Computed values

Task: estimate the Stillinger-Weber (force field) result for cubic CdS (F-43m) ((110) biaxial strain, ε = +0.75%).
Answer: volume 25.1 Å³ per atom
Experiment gives unstrained CdS (F-43m) a volume of 24.81 Å³/atom (diffraction).

Q: What does PBE+U give for BaCrOF4 (Fdd2)?
A: The volume is 14.8 Å³ per atom.